{"compound": "ordered In0.5Al0.5P", "space_group": "No. 33", "method": "HSEsol", "volume per atom [Å3/atom]": 22.4}
{"compound": "V2HfSr3O9", "space_group": "No. 164", "method": "DFT (r2SCAN)", "volume per atom [Å3/atom]": 12.1}
{"compound": "Fe2Zn", "space_group": "I4/mmm", "method": "DFT (r2SCAN)", "volume per atom [Å3/atom]": 12.4}
{"compound": "NbLiSiO5", "space_group": "No. 62", "method": "DFT (r2SCAN)", "volume per atom [Å3/atom]": 11.5}
{"compound": "AlZnNiSc", "space_group": "No. 216", "method": "DFT (r2SCAN)", "volume per atom [Å3/atom]": 14.6}
{"compound": "Re2BiO6", "space_group": "No. 15", "method": "DFT (r2SCAN)", "volume per atom [Å3/atom]": 12.2}
{"compound": "spinel LiTi2O4", "space_group": "Fd-3m", "method": "DFT (r2SCAN)", "volume per atom [Å3/atom]": 10.5, "lab value": "volume = 10.55 Å³/atom (diffraction)"}
{"compound": "Nb2Be2O7", "space_group": "No. 2", "method": "hybrid DFT (HSE06)", "volume per atom [Å3/atom]": 11.5}
{"compound": "VO(PO4)", "space_group": "P4/n", "method": "r2SCAN+U", "volume per atom [Å3/atom]": 11.4, "lab value": "VO(PO4) (Pnma): volume = 11.87 Å³/atom (diffraction)"}
{"compound": "V2O5", "space_group": "No. 11", "method": "r2SCAN+U", "volume per atom [Å3/atom]": 14.9, "lab value": "V2O5 (Pmmn): volume = 12.80 Å³/atom (292 K, diffraction)"}
{"compound": "GaNaGeO4", "space_group": "No. 62", "method": "hybrid DFT (HSE06)", "volume per atom [Å3/atom]": 10.3}
{"compound": "chalcopyrite SnZnN2", "method": "r2SCAN+rVV10", "volume per atom [Å3/atom]": 13.4}
{"compound": "Be2NOF5", "space_group": "No. 143", "method": "r2SCAN+rVV10", "volume per atom [Å3/atom]": 11.6}
{"compound": "Ba3BN3", "space_group": "No. 19", "method": "DFT (r2SCAN)", "volume per atom [Å3/atom]": 21.4}
{"compound": "WSi12As6", "space_group": "No. 148", "method": "DFT (r2SCAN)", "volume per atom [Å3/atom]": 21.8}
{"compound": "InN", "space_group": "Pnma", "method": "DFT (r2SCAN)", "volume per atom [Å3/atom]": 16.0, "lab value": "InN (P63mc): volume = 15.39 Å³/atom (diffraction)"}
{"compound": "Os2IrO6", "space_group": "No. 136", "method": "DFT-PBEsol", "volume per atom [Å3/atom]": 10.5}
{"compound": "Ga2Ni3SbO8", "space_group": "No. 166", "method": "DFT (r2SCAN)", "volume per atom [Å3/atom]": 10.8}
{"compound": "ZnGa2GeN4", "space_group": "I-4", "method": "DFT (r2SCAN)", "volume per atom [Å3/atom]": 11.3}
{"compound": "Nb2MnMg2O8", "space_group": "No. 15", "method": "r2SCAN+U", "volume per atom [Å3/atom]": 11.4}
{"compound": "B2OS2", "space_group": "No. 160", "method": "rev-vdW-DF2", "volume per atom [Å3/atom]": 12.9}
{"compound": "NF3", "space_group": "No. 205", "method": "r2SCAN+rVV10", "volume per atom [Å3/atom]": 13.7}
{"compound": "W3Y2O12", "space_group": "No. 2", "method": "DFT (r2SCAN)", "volume per atom [Å3/atom]": 13.5}
{"compound": "RhScO3", "space_group": "No. 161", "method": "DFT (r2SCAN)", "volume per atom [Å3/atom]": 11.1}